| Compound | Symmetry | Case | Theory | Volume [Å³/atom] | measured |
|---|---|---|---|---|---|
| Mg2CdHgTe4 | P3m1 | -2% isotropic strain within the (0001) plane | DFT-HSE06 | 33.7 | - |
| body-centered cubic molybdenum | - | - | r²SCAN+D3(BJ) | 15.4 | volume = 15.57 Å³/atom (diffraction) |